Computed values

| compound | space group | case | experiment | method | result |
|---|---|---|---|---|---|
| C15 Laves phase BaPt₂ | - | - | - | r2SCAN | formation energy per atom -0.9 eV per atom |
| Bi₅AlGeO₁₂ | #5 | - | - | r2SCAN | compression modulus 116 GPa |
| BiMg₂O₄ | #227 | - | - | r2SCAN, at 0 K, by one route | spontaneous electric polarisation (Ps) 0 μC cm⁻² |
| T2-MgAl₂C₂ | #164 | anion: C | - | r2SCAN+rVV10 | ΔE_hydrolysis (to CH₄) -3.64 eV per H₂O |
| Al₂Ge₂O₇ | #15 | Cu interstitial | - | r2SCAN, against HSE06's band edges | defect donor level below the conduction band edge 1.00 eV; energy of the defect's acceptor level (E_VBM = 0) 4.63 eV; energy separation between the deepest defect level and the nearest band edge 1.55 eV |
| ZrNiIr | #74 | neutral Ni vacancy | - | r2SCAN | change in net magnetic moment per vacancy 0.00 μ_B |
| Ba₃SrCa₂W₂O₁₂ | #1 | - | - | HSE06 | calculated Eg (with SOC) 4.41 eV |
| Nb₃AlN | #63 | (110) facet | - | r2SCAN | E_vac − EF 3.6 eV |
| ZrMoMn | Cmcm | - | - | r2SCAN | maximum on-site magnetic moment 2.80 μ_B; Js 0.00 T; absolute value of the spin polarization at EF 0.00 %; lowest energy among non-FM spin configurations, referenced to FM -73 meV per magnetic atom |
| Pt4SeS3 | P-4m2 | - | - | HSE06 | formation energy per atom -0.6 eV per atom |
| LiLaSe₂ | #166 | - | - | r2SCAN | cell volume per atom 26 A^3/atom |
| Ga₃SiCN₃ | #6 | (010) facet | - | r2SCAN | specific surface energy 2.2 J/m² |
| FeCo₄Al | #12 | - | - | r2SCAN | density 7.72 g/cm^3; energy above the convex hull of competing phases 58 meV/atom; E_coh 4.73 eV per atom; Fermi-level density of states 0.73 per eV per atom |
| Gd3AlO6 | Cmc21 | - | - | a calculation of Ce³⁺'s light (PBEsol ΔSCF and a learned potential's force constants) | width of each of the two Ce³⁺ emission bands at 300 K 337 meV |
| AgNb₂Te₄ | #12 | - | - | r2SCAN+rVV10 | density 7.60 g/cm^3; energy above the convex hull of competing phases 33 meV/atom; E_coh 4.25 eV per atom; Fermi-level density of states 0.55 per eV per atom |
| Gd₃NCl₆ | #2 | - | - | PBEsol ΔSCF | ΔE_Stokes(Ce³⁺) 0.36 eV |
| Ti₂GeO₆ | #162 | - | - | HSE06 | calculated VBM–CBM gap 2.8 eV |
| La3ScO6 | Ia-3 | - | - | HSE06 | calculated minimum direct band gap 4.21 eV; calculated Eg (with SOC) 3.96 eV; density 5.60 g/cm^3; energy above the convex hull of competing phases 108 meV/atom |
| Tl2PbO4 | Pnma | - | - | HSE06 | calculated VBM–CBM gap 2.2 eV |
| LiPd2Ag | I4/mmm | - | - | r2SCAN | density 9.08 g/cm^3; energy above the convex hull of competing phases 29 meV/atom; E_coh 3.41 eV per atom; Fermi-level density of states 0.27 per eV per atom |
| K₂Se | #62 | - | K2Se (cubic, Fm-3m): formation enthalpy -375 kJ/mol | r2SCAN+rVV10 | formation energy per atom -1.3 eV per atom |
| Y₂(CN₂)₃ | #167 | - | - | HSE06 | formation energy per atom -0.8 eV per atom |
| beta-Rh₂As | - | N interstitial | - | r2SCAN | Eb of one added N atom -2.24 eV; partial atomic volume of a single added N atom 16.0 Å³; net cell magnetic moment change ΔM for one added N atom 0.00 μ_B |
| Ba₈ZnNi₇F₃₂ | #1 | - | - | r2SCAN+U | density 5.17 g/cm^3; energy above the convex hull of competing phases 2 meV/atom |